Simulation summary

Measurements on SnP3 (R-3m) find a = 7.378, c = 10.512 Å (diffraction) and a density of 4.1 g/cm³ (273 K). Calculations on SnP3 [R-3m] with DFT (PBE) yield an a of 7.460 Å, a c of 10.77 Å, a theoretical density of 4.061 g/cm³, a mean nearest-neighbour distance of 2.354 Å, a shortest P–neighbor distance in the first coordination shell of 2.236 Å and a longest center-to-vertex distance in the P coordination polyhedron of 2.236 Å.
Calculations on Ag1 In1 [Pm3̄m, No. 221] with r2SCAN meta-GGA yield a density of electronic states g(E) within roughly 0.2 eV on either side of the Fermi level of 0.374 states/eV per atom, a mean Fermi speed of 12.46 10⁵ m/s and an E − E(P4/mmm) of 37.42 meV/atom.